DFT results

- NiTiB (space group Cmcm): r2SCAN meta-GGA V/N 10.4 Å3/atom
- ordered BeS0.5Se0.5 (space group P-4m2), at a pressure of 1.5 GPa: SOGGA V/N 15.1 Å3/atom
- Al2Ca2Se5 (space group P-3m1): HSE06+D3 V/N 26.0 Å3/atom
- InGa3As4 (space group Amm2): PET-OMAD-S+D3(BJ) (machine-learned potential) V/N 23.3 Å3/atom
- Ga2Te5 (space group I4/m): DFT (PBEsol) V/N 29.9 Å3/atom
- TaW2N3 (space group R32): SOGGA V/N 10.2 Å3/atom
- In3AgSr2 (space group Cm): DFT (PBEsol) V/N 27.6 Å3/atom
- Zr2SiSb3 (space group P-4m2): MS2 V/N 21.6 Å3/atom
- Li2H6S3O (space group Cm): HSE06+D3 V/N 13.9 Å3/atom
- Ti2S (space group P6_3/mmc): r2SCAN meta-GGA V/N 16.1 Å3/atom [observed: Ti2S (Pnnm): volume 14.72 Å³/atom (diffraction)]
- PtPd2Se6 (space group R-3): BEEF-vdW V/N 21.6 Å3/atom
- TiV2WN4 (space group P3m1): SCAN+rVV10 V/N 9.2 Å3/atom
- BiCaS2Cl (space group C2/m): WC V/N 25.9 Å3/atom
- SrCuSF (space group P4/nmm): DFT (PBEsol) V/N 16.3 Å3/atom [observed: volume 16.94 Å³/atom (diffraction)]
- Zn4Hg2S3Se3 (space group P3m1), uniaxially strained by +2% along [0001]: DFT (PBEsol) V/N 22.9 Å3/atom
- Zn4STe3 (space group Amm2): Stillinger-Weber (force field) V/N 26.1 Å3/atom
- BaGa2Se2Te2 (space group Cccm): PET-OMAD-S (machine-learned potential) V/N 31.5 Å3/atom
- ordered Cd0.2Hg0.6Zn0.2Te (space group Imm2), at a pressure of 2 GPa: PET-MAD-S 1.6 (machine-learned potential) V/N 32.5 Å3/atom
- Zn3AuBa (space group I4mm): r2SCAN+rVV10 V/N 21.7 Å3/atom
- Mo3Nb (space group Immm): DFT (PBEsol) V/N 15.8 Å3/atom
- AlScYN3 (space group P3m1): LAK V/N 11.6 Å3/atom
- ReRh2 (space group Cmcm), -1% biaxial strain in the (010) plane: DFT (PBEsol) V/N 13.5 Å3/atom
- Bi6La3SbAs2 (space group C2/m), under biaxial strain of +1% in the (010) plane: PET-OMat-S (machine-learned potential) (remark: doubtful: it relaxed to a cell whose proportions differ from the given one's by over 8%) V/N 30.3 Å3/atom
- VNb3CN2 (space group Immm): HSE06 hybrid DFT V/N 11.3 Å3/atom